Calculated properties

formula & space group & system & method & remark & result & experiment \\
\hline
tetragonal CdFe$_2$O$_4$ & I4$_1$/amd, tetragonal & +1.5% [110]/[001] shear strain & PBEsol & - & max. atomic spin moment m$_s$ 3.656 μ_B; energy relative to the unstrained structure 0.464 meV atom⁻¹; tangential stress 0.865 GPa & - \\
triclinic Rb$_2$Fe$_2$P$_2$O$_9$ & P-1, triclinic & - & r²SCAN & - & max. atomic spin moment m$_s$ 3.990 μ_B & - \\
orthorhombic VWSe$_5$ & Pmn2$_1$, orthorhombic & at 2.5 GPa & PBE & - & max. atomic spin moment m$_s$ 0.663 μ_B & - \\
tetragonal Sb$_2$Sr$_2$CaFe$_2$O$_8$ & I4/mmm, tetragonal & - & optB88-vdW & - & max. atomic spin moment m$_s$ 2.321 μ_B & - \\
tetragonal KNiF$_3$ & I4/mcm, tetragonal & - & HSE06 & not the ground state & max. atomic spin moment m$_s$ 1.821 μ_B & KNiF3 (cubic, Pm-3m): ordered moment = 2.2 μB (for Ni, 4.2 K) \\
tetragonal RuPdGe & P4/nmm, tetragonal & - & LDA & doubtful & max. atomic spin moment m$_s$ 0.000 μ_B & - \\
monoclinic Cs$_2$K$_2$Mn$_3$O$_6$ & C2/m, monoclinic & - & r²SCAN & - & max. atomic spin moment m$_s$ 3.520 μ_B & - \\
Ca2FePd2Sb4 & I4/mmm & - & PBE & - & max. atomic spin moment m$_s$ 2.170 μ_B & - \\
NiWO4 & P2/c & -3.6% uniaxial strain along [001] & mBJ & - & max. atomic spin moment m$_s$ 1.795 μ_B & NiWO4 (P2/c): ordered moment = 2.25 μB (for Ni, by neutron diffraction, on a single crystal) \\
rhombohedral PrSc$_3$B$_4$O$_{12}$ & R32, rhombohedral & - & PBEsol & - & max. atomic spin moment m$_s$ 1.896 μ_B & - \\
ilmenite-type MnSnO$_3$ & - & - & PBEsol & - & max. atomic spin moment m$_s$ 4.324 μ_B & - \\
orthorhombic Cu2Ni2MnMg & Cmc21, #36 & - & PBE & - & max. atomic spin moment m$_s$ 3.790 μ_B & - \\
rhombohedral KCrS$_2$ & R-3m, rhombohedral & AFM, alternating (10-11) planes & PBE & - & max. atomic spin moment m$_s$ 2.832 μ_B; energy relative to the FM-initialized state 40.06 meV per Cr atom & KCrS2 (R-3m): ordered moment = 3.04 μB (powder, for Cr, neutron diffraction) \\
BiFeO3 & R3c & -0.5% biaxial strain in the (0001) plane & HSEsol & not the ground state & max. atomic spin moment m$_s$ 3.994 μ_B & unstrained BiFeO3 (rhombohedrally distorted perovskite, R3c): ordered moment = 4.11 μB (single crystal, for Fe) \\
orthorhombic Ir$_3$NiO$_6$ & Cmmm, orthorhombic & - & r²SCAN & - & max. atomic spin moment m$_s$ 1.640 μ_B & - \\
CrPSe4 & - & sheet, +6% biaxial strain in its plane & HSE06 & - & max. atomic spin moment m$_s$ 3.222 μ_B & - \\
monoclinic TiVO$_4$ & Pc, monoclinic & [001] axis strained uniaxially by +0.5% & LDA+U & - & max. atomic spin moment m$_s$ 1.011 μ_B & - \\
orthorhombic GdMn$_2$GeC & Cmcm, orthorhombic & - & PBE+U & - & max. atomic spin moment m$_s$ 6.910 μ_B & - \\
orthorhombic FePt$_3$Co$_2$ & Pmmm, orthorhombic & - & PBE & - & max. atomic spin moment m$_s$ 2.974 μ_B & - \\
Cs4CdNi3F12 & R-3m & - & rSCAN & - & max. atomic spin moment m$_s$ 1.745 μ_B & - \\
HfTi2VS8 & Pmmm & - & r²SCAN & - & max. atomic spin moment m$_s$ 1.292 μ_B & - \\
monoclinic Li$_4$CuCoO$_4$ & P2/m, monoclinic & - & revPBE & - & max. atomic spin moment m$_s$ 0.997 μ_B & - \\
rhombohedral CuBa2B6O12 & R-3, #148 & - & PBEsol & - & max. atomic spin moment m$_s$ 0.678 μ_B & - \\
hexagonal EuTl$_3$Sb$_2$As & P6$_3$/mmc, hexagonal & - & PBE+U & - & max. atomic spin moment m$_s$ 6.760 μ_B & - \\
orthorhombic HfVTi$_2$O$_8$ & Pmm2, orthorhombic & - & r2SCAN+D3(BJ) & - & max. atomic spin moment m$_s$ 0.856 μ_B & - \\
orthorhombic MgCoO$_2$ & Pmmm, orthorhombic & - & LDA & - & max. atomic spin moment m$_s$ 2.215 μ_B & - \\
tetragonal Li$_2$AgVO$_3$ & P4$_2$/mnm, tetragonal & - & PBE+U & - & max. atomic spin moment m$_s$ 1.450 μ_B & - \\
EuIn2Al2 & Imm2 & - & LAK & - & max. atomic spin moment m$_s$ 6.464 μ_B & - \\
Re2Se4Cl5 & P1 & - & rev-vdW-DF2 & - & max. atomic spin moment m$_s$ 0.780 μ_B & - \\
rhombohedral CrBO$_3$ & R-3c, rhombohedral & - & LDA & - & max. atomic spin moment m$_s$ 3.003 μ_B & - \\
orthorhombic NaNiO$_2$ & Cmcm, orthorhombic & AFM, alternating (110) planes & PBEsol & - & max. atomic spin moment m$_s$ 0.672 μ_B; E − E(FM start) 15.06 meV per Ni atom & NaNiO2 (monoclinic Jahn-Teller distorted layered structure, C2/m): ordered moment = 1 μB (powder, for Ni, neutron diffraction) \\
tetragonal EuPt$_8$NiAl$_2$ & I4$_1$/amd, tetragonal & - & PBE+U & - & max. atomic spin moment m$_s$ 6.670 μ_B & - \\